MgCoO$_2$ (space group I-42d); r²SCAN+U; average volume per atom: 12 Å3/atom
Nd$_4$C$_6$H$_3$ (space group I-43d); r²SCAN+rVV10; average volume per atom: 13 Å3/atom
LaPSe (space group Pnma); GGA-PBE; average volume per atom: 24 Å3/atom
K$_2$Li$_4$UO$_6$ (space group P-3m1); r2SCAN meta-GGA; average volume per atom: 14 Å3/atom; vs expt.: volume 13.64 Å³/atom (diffraction)
BeNb2O4 (space group Pmc21); GGA-PBE; average volume per atom: 11 Å3/atom
Li$_4$Ni$_3$NbO$_8$ (space group R-3m); r2SCAN meta-GGA; average volume per atom: 9 Å3/atom
RbYbPt$_8$ (space group P6/mmm); r2SCAN meta-GGA; average volume per atom: 22 Å3/atom
Fe4O5(OH)3 (space group P1); r²SCAN+U; average volume per atom: 10 Å3/atom
K2LaRu2O7 (space group I4/mmm); r2SCAN meta-GGA; average volume per atom: 14 Å3/atom
Mn6Ir2N (space group I4/mmm); r2SCAN meta-GGA; average volume per atom: 13 Å3/atom
Sr4FeScO8 (space group P4/mmm); r2SCAN meta-GGA; average volume per atom: 14 Å3/atom
FeTa$_3$O$_2$ (space group Cmcm); GGA-PBE; average volume per atom: 13 Å3/atom
Rb$_2$AuSb (space group Cmcm); GGA-PBE; average volume per atom: 39 Å3/atom
La$_2$InSn$_2$ (space group Immm); r2SCAN meta-GGA; average volume per atom: 30 Å3/atom
TaMnFe$_4$ (space group F-43m); r2SCAN meta-GGA; average volume per atom: 13 Å3/atom
Sc$_2$VWC$_4$ (space group P-6m2); r2SCAN meta-GGA; average volume per atom: 11 Å3/atom